Relaxed structures from a DFT study of 2H-MoSe2 (P63/mmc) with W on 4.17% of the Mo sites (6.7×10²⁰ cm⁻³); bulk layered crystal, periodic array of neutral dopants, at the undoped r2SCAN+rVV10 lattice

They can include metastable forms, forms that only their symmetry keeps from distorting, and reference structures, such as a clean host or a free molecule. Many lattices were held, and may come from another functional.

A doped cell (23 Mo, 48 Se and 1 W atoms), relaxed in r2SCAN+rVV10 on the undoped crystal's lattice:
72
Lattice="9.916 -5.725 0 0 -11.45 0 0 0 -13.0926" pbc="T T T"
Se 8.268 -16.221 -11.482
Se 3.307 -13.357 -11.481
Se 6.611 -13.356 -11.482
Se 1.655 -10.495 -11.481
Se 4.96 -10.494 -11.481
Se 8.266 -10.497 -11.481
Se 0.004 -7.635 -11.482
Se 3.313 -7.63 -11.482
Se 6.616 -7.633 -11.481
Se 1.658 -4.772 -11.481
Se 4.963 -4.769 -11.481
Se 0.003 -1.913 -11.482
Mo 6.613 -15.262 -9.821
Mo 4.959 -12.402 -9.821
Mo 8.262 -12.404 -9.821
W 0.004 -9.541 -9.821
Mo 3.31 -9.537 -9.821
Mo 6.614 -9.542 -9.821
Mo 1.662 -6.679 -9.821
Mo 4.964 -6.678 -9.821
Mo 8.27 -6.683 -9.821
Mo 0.004 -3.82 -9.821
Mo 3.309 -3.816 -9.821
Mo 1.653 -0.958 -9.821
Se 8.269 -16.22 -8.16
Se 3.307 -13.357 -8.161
Se 6.611 -13.356 -8.16
Se 1.654 -10.495 -8.16
Se 4.96 -10.494 -8.161
Se 8.266 -10.498 -8.161
Se 0.004 -7.634 -8.161
Se 3.312 -7.63 -8.16
Se 6.616 -7.633 -8.16
Se 1.657 -4.772 -8.161
Se 4.963 -4.768 -8.161
Se 0.003 -1.912 -8.159
Se 4.958 -12.404 -4.935
Se 8.263 -12.404 -4.934
Se 0 -9.541 -4.934
Se 3.305 -9.541 -4.934
Se 6.611 -9.542 -4.935
Se 1.653 -6.679 -4.934
Se 4.958 -6.679 -4.935
Se 8.263 -6.679 -4.935
Se 0 -3.817 -4.935
Se 3.305 -3.817 -4.935
Se 6.611 -3.816 -4.935
Se 1.652 -0.954 -4.935
Mo 6.61 -13.358 -3.275
Mo 1.653 -10.496 -3.274
Mo 4.958 -10.495 -3.275
Mo 8.263 -10.496 -3.275
Mo 0 -7.633 -3.274
Mo 3.305 -7.633 -3.274
Mo 6.611 -7.633 -3.275
Mo 1.653 -4.771 -3.274
Mo 4.958 -4.771 -3.275
Mo 8.263 -4.771 -3.275
Mo 0 -1.908 -3.275
Mo 3.305 -1.908 -3.275
Se 4.958 -12.404 -1.615
Se 8.263 -12.404 -1.615
Se 0 -9.542 -1.615
Se 3.305 -9.541 -1.614
Se 6.611 -9.541 -1.615
Se 1.653 -6.679 -1.614
Se 4.958 -6.679 -1.615
Se 8.263 -6.679 -1.615
Se 0 -3.817 -1.615
Se 3.305 -3.816 -1.615
Se 6.611 -3.816 -1.615
Se 1.652 -0.954 -1.615
